Simulation summary

YPt<sub>2</sub>Cu (P4/mmm) was studied in HSE06 (remark: without LO-TO splitting), where its highest zone-center phonon frequency equals 203 cm-1. NaHg<sub>2</sub>GaS<sub>4</sub> (I-42m) was studied in r²SCAN (remark: without LO-TO splitting), where its highest zone-center phonon frequency equals 348 cm-1. Within LDA, Sc<sub>2</sub>ZnIn (P4/mmm) (remark: without LO-TO splitting) is found to have a highest zone-center phonon frequency of 234 cm-1. When unstrained CaMoO4 (I41/a) is measured, the highest zone-centre phonon is 877 cm⁻¹ (Raman spectroscopy). scheelite-type CaMoO<sub>4</sub> (I4<sub>1</sub>/a) (+1.5% uniaxial strain along [110]) was studied in r²SCAN (remark: without LO-TO splitting), where its highest zone-center phonon frequency equals 893 cm-1.